{"formula": "NbO2I", "sg": "P21/m", "xc": "r2SCAN+D4", "volume [Å³ per atom]": 20}
{"formula": "YNbN2", "sg": "R-3m", "xc": "r2SCAN", "volume [Å³ per atom]": 12}
{"formula": "Mg2SnSe4", "sg": "I-4", "xc": "HSE06+D3", "volume [Å³ per atom]": 26}
{"formula": "ArTl2ThN2", "sg": "R-3m", "xc": "r2SCAN+rVV10", "volume [Å³ per atom]": 25}
{"formula": "Sr2Be2TiO6", "sg": "R-3m", "xc": "r2SCAN", "volume [Å³ per atom]": 11}
{"formula": "CaLaIr2P", "sg": "C2", "xc": "r2SCAN", "volume [Å³ per atom]": 21}
{"formula": "chalcopyrite CuAlSe2", "xc": "HSE06", "volume [Å³ per atom]": 22, "lab value": "volume 21.54 Å³/atom (diffraction)"}
{"formula": "BiHgO2Cl", "sg": "C2/c", "xc": "r2SCAN+rVV10", "volume [Å³ per atom]": 19}
{"formula": "Ca4Bi2Te", "sg": "Pbam", "xc": "r2SCAN+rVV10", "volume [Å³ per atom]": 35}
{"formula": "ThP2", "sg": "P21/m", "xc": "r2SCAN+rVV10", "volume [Å³ per atom]": 22}
{"formula": "Pd3CdH2", "sg": "Cmmm", "xc": "r2SCAN", "volume [Å³ per atom]": 12}
{"formula": "Ta3MoC4", "sg": "Pm-3m", "xc": "r2SCAN", "volume [Å³ per atom]": 11}